Computed values

Formula  Symmetry  System  Theory  Remark  Result  experiment
B1 sodium hydride  -  -  DFT (PBEsol)  -  atomic volume 14 Å³/atom  volume = 14.53 Å³/atom (diffraction)
zinc hexafluorotitanate  Fm-3m  -  SevenNet-0 (machine-learned potential)  -  formation energy per atom -3.0 eV per atom  -
Ba<sub>2</sub>In  I4/mcm  -  PET-MAD-S 1.6 (machine-learned potential)  -  formation energy per atom -0.4 eV per atom  -
2H-silicon carbide  -  +4.5% shear strain between [1-100] and [11-20]  DFT (r2SCAN)  -  avg. NN distance r<sub>NN</sub> 1.868 Å; shortest Si nearest-neighbour distance 1.868 Å; largest Si–ligand distance in the first coordination shell 1.899 Å  -
Hf<sub>2</sub>N<sub>2</sub>O  I4/mmm  -  DFT (r2SCAN)  -  isotropic shear modulus μ (Hill approximation) 46.36 GPa; Young's modulus (Voigt–Reuss–Hill average) 127.7 GPa; elastic tensor component C<sub>11</sub> 215.4 GPa; elastic tensor component C<sub>12</sub> 151.1 GPa; elastic tensor component C<sub>13</sub> 137.0 GPa  -
CaZn<sub>2</sub>GaAl  F222  -  DFT-LDA  -  atomic volume 18 Å³/atom  -
W<sub>3</sub>Ta<sub>4</sub>Mo<sub>5</sub>  Imm2  -  hybrid DFT (HSE06)  -  transverse wave speed c<sub>T</sub> in a polycrystalline solid 2.657 km s⁻¹; Debye characteristic temperature from elastic data 350.3 K  -
CsRhSe<sub>2</sub>  R3m  -  DFT (PBEsol)  -  Debye characteristic temperature from elastic data 242.9 K  -
BeZnGe<sub>2</sub>N<sub>4</sub>  I-4  at 1.5 GPa  HISS+SOC  -  calculated E<sub>g</sub>^dir 4.764 eV  -
Be<sub>2</sub>HgZnTe<sub>4</sub>  P3m1  -  PBEsol+D3(BJ)  -  calculated energy gap 0.6 eV  -
RbLiO  F-43m  -  hybrid DFT (HSE06)  -  atomic volume 19 Å³/atom  RbLiO (Pnma): volume = 17.11 Å³/atom (diffraction)
Sr<sub>2</sub>Ag  Pnnm  -  MS-PBEl  -  density of electronic states g(E) within roughly 0.2 eV on either side of the Fermi level 0.700 states/eV per atom  -
Pd<sub>5</sub>InSb  P4/mmm  -  PET-OMat-S (machine-learned potential)  -  atomic volume 18 Å³/atom  -
Ge3Si7  I-4m2  -  MACE-MPA-0 (machine-learned potential)  without LO-TO splitting  top zone-centre optical mode 419 cm-1  Ge3Si7 (alloy, Fd-3m): highest zone-centre phonon = 499 cm⁻¹ (film, Raman)
niobium diphosphide  Immm  -  DFT (PBEsol)  doubtful  intrinsic resistivity at 300 K 61 μΩ·cm  -
KHSe  R3m  -  HSE03  without LO-TO splitting  top zone-centre optical mode 2382 cm-1  -
CaYC<sub>4</sub>  Cmmm  +1% uniaxial strain along [001]  DFT-LDA  -  density of electronic states g(E) within roughly 0.2 eV on either side of the Fermi level 0.161 states/eV per atom  -
LiZn<sub>2</sub>GaO<sub>4</sub>  I-42m  -  DFT (PBEsol)  -  harmonic mean of the directional hole effective masses 0.770 mₑ; isotropic shear modulus μ (Hill approximation) 42.53 GPa; Young's modulus (Voigt–Reuss–Hill average) 113.8 GPa; elastic tensor component C<sub>11</sub> 141.4 GPa; elastic tensor component C<sub>12</sub> 97.24 GPa  -
ZrAgZn<sub>2</sub>  Fm-3m  -  PET-OMat-S (machine-learned potential)  -  isotropic shear modulus μ (Hill approximation) 39.27 GPa; Young's modulus (Voigt–Reuss–Hill average) 104.4 GPa; elastic tensor component C<sub>11</sub> 137.3 GPa; elastic tensor component C<sub>12</sub> 84.11 GPa; elastic tensor component C<sub>44</sub> 50.99 GPa; polycrystalline Poisson's ratio ν (Hill average) 0.329  -
YRu  P63/mmc  -  DFT-LDA  without LO-TO splitting  top zone-centre optical mode 330 cm-1  -
Cu<sub>2</sub>ZnO<sub>4</sub>  I4<sub>1</sub>/amd  -  DFT (r2SCAN)  -  lattice constant a 5.404 Å; calculated density 5.571 g/cc; avg. NN distance r<sub>NN</sub> 1.846 Å  -
MoRu3Al2  P4/mmm  -  r2SCAN+SOC  -  atomic volume 14 Å³/atom  -
Ca<sub>6</sub>Al<sub>2</sub>N  C2/m  -  WC  -  density of electronic states g(E) within roughly 0.2 eV on either side of the Fermi level 1.102 states/eV per atom  -
magnesium metasilicate  C2/m  -  HSE06+BSE  -  binding energy of the lowest Q = 0 exciton 0.804 eV; excitation energy of the lowest-lying bright excitonic state 6.130 eV; BSE refractive index at 589 nm 1.747  MgSiO3 (enstatite): refractive index = 1.66 (at 589 nm, single listed value)
cubic aluminum phosphide  -  -1.5% biaxial strain in the (111) plane  DFT (r2SCAN)  -  total (electronic + ionic) dielectric constant 9  unstrained AlP (F-43m): static permittivity = 9.8 (compilation)
Pt<sub>4</sub>Ni<sub>6</sub>LiAu  I4/mmm  -  DFT (r2SCAN)  doubtful  K<sub>0</sub> 186 GPa  -
RuCuAl  P4/nmm  -  DFT (PBEsol)  without LO-TO splitting  top zone-centre optical mode 331 cm-1  -
SrMgAlNbO6  F-43m  -  mBJ  -  absorption edge at α = 10 μm⁻¹ 4.793 eV; R at 589 nm 11.72 %; real part of the complex refractive index at 589 nm 2.041; extinction coefficient κ (λ = 589 nm) 0.000; real part of the complex refractive index at 193 nm 1.499; extinction coefficient κ (λ = 193 nm) 0.821  -
α-oxygen (O)  -  at 4.5 GPa  r2SCAN+SOC  -  magnetization M 1.0 μ_B/atom  -
AgErTe2  R-3m  -  DFT (r2SCAN)  doubtful: the cell isn't fully relaxed  density of electronic states g(E) within roughly 0.2 eV on either side of the Fermi level 1.163 states/eV per atom; ⟨v<sub>F</sub>⟩ 0.437 10⁵ m/s; spin polarization around the Fermi energy -92.38 %; highest spin magnetic moment among all atomic sites 2.822 μB  -
Na<sub>6</sub>OS<sub>2</sub>  P-3m1  -  PBEsol+D3(BJ)  -  harmonic mean of the directional hole effective masses 0.771 mₑ  -
gold  -  +3% uniaxial strain along [110], other dimensions held  hybrid DFT (HSE06)  -  density of electronic states g(E) within roughly 0.2 eV on either side of the Fermi level 0.240 states/eV per atom; ⟨v<sub>F</sub>⟩ 16.15 10⁵ m/s  -